In experiments on BaSc2O4 (C2/c), the volume is 14.05 Å³/atom (diffraction). According to r2SCAN meta-GGA, BaSc₂O₄ [Pnma] has a volume per atom of 13.4 Å3/atom.

At the r2SCAN meta-GGA level, CaTa4S8 [P63/mmc] shows a volume per atom of 21.2 Å3/atom.

According to r2SCAN meta-GGA, TlPu₂F₇ [Cmmm] has a volume per atom of 19.8 Å3/atom.

According to r2SCAN+rVV10, C₁₅H₁₆N₂O₂ [P1̄] has a volume per atom of 9.1 Å3/atom.

According to r2SCAN meta-GGA, FeIrZn [Imm2] has a volume per atom of 13.5 Å3/atom.

According to r2SCAN+rVV10, Na₄La₂Br₉ [P3̄c1] has a volume per atom of 31.7 Å3/atom.

At the r2SCAN+rVV10 level, (NO₂)RhF₆ [P2/m] shows a volume per atom of 12.2 Å3/atom.

At the r2SCAN meta-GGA level, InHfF₆ [Fm3̄m] shows a volume per atom of 20.0 Å3/atom.

At the r2SCAN meta-GGA level, MgTa₃Ru₄ [I4/mmm] shows a volume per atom of 15.3 Å3/atom.

According to r2SCAN meta-GGA, LiCuCdF6 [P-31c] has a volume per atom of 11.7 Å3/atom.

At the r2SCAN+rVV10 level, K2AgU3S8 [Cm] shows a volume per atom of 28.9 Å3/atom.

At the r2SCAN meta-GGA level, Ti₂RhAuAl₂ [P6̄m2] shows a volume per atom of 15.6 Å3/atom.

Measurements on KSb3O5 (P21/c) find a volume of 18.39 Å³/atom (diffraction). At the r2SCAN meta-GGA level, KSb₃O₅ [P2₁/c] shows a volume per atom of 19.1 Å3/atom.

As measured, C2H8CdN4O8Re2S2 (P-1) has a volume of 12.76 Å³/atom (292 K, diffraction). According to r2SCAN+rVV10, C₂H₈CdN₄O₈Re₂S₂ [P1̄] has a volume per atom of 12.2 Å3/atom.

According to r2SCAN meta-GGA, MgPtSn [F4̄3m] has a volume per atom of 20.8 Å3/atom.

At the r2SCAN+rVV10 level, Ba₆Bi₃As [P2₁/c] shows a volume per atom of 47.1 Å3/atom.

At the r2SCAN meta-GGA level, Cs₂SeOF₄ [Cmcm] shows a volume per atom of 20.9 Å3/atom.

At the r2SCAN meta-GGA level, Mg2SnS [R-3m] shows a volume per atom of 21.0 Å3/atom.

At the r2SCAN meta-GGA level, ErNiC₂ [Amm2] shows a volume per atom of 11.7 Å3/atom.

At the r2SCAN+U+rVV10 level, Cs₂CaMnCl₆ [Fm3̄m] shows a volume per atom of 28.5 Å3/atom.

According to r2SCAN meta-GGA, Ba2MgAg4Sn3 [P-4m2] has a volume per atom of 26.6 Å3/atom.

At the r2SCAN meta-GGA level, TaCrPt6 [P4/mmm] shows a volume per atom of 15.3 Å3/atom.

At the r2SCAN+U+rVV10 level, Cs3Pb2CuCl9 [C2/m] shows a volume per atom of 31.0 Å3/atom.

According to r2SCAN+rVV10, KLi2AcAs2 [P-3m1] has a volume per atom of 25.5 Å3/atom.

According to r2SCAN+rVV10, Cs3InBi2 [Ibam] has a volume per atom of 48.2 Å3/atom.

At the r2SCAN meta-GGA level, Cs₂Rb₃IO₆ [C2/m] shows a volume per atom of 20.7 Å3/atom.

In the lab, (NH4)4P2O7 (C2/c) shows a volume of 8.68 Å³/atom (diffraction). According to r2SCAN+rVV10, (NH4)4P2O7 [C2/c] has a volume per atom of 8.6 Å3/atom.

According to r2SCAN+U, MgMn₂V₄O₁₂ [C2] has a volume per atom of 13.1 Å3/atom.

At the r2SCAN+U level, Ag₃CoF₆ [Immm] shows a volume per atom of 14.0 Å3/atom.

According to r2SCAN meta-GGA, Y₄CSe₂S [P2/m] has a volume per atom of 21.4 Å3/atom.

At the r2SCAN meta-GGA level, Y₂Ag₂In [P4/mbm] shows a volume per atom of 23.8 Å3/atom.

At the r2SCAN meta-GGA level, HfAu₈Zn₂ [C2/m] shows a volume per atom of 17.1 Å3/atom.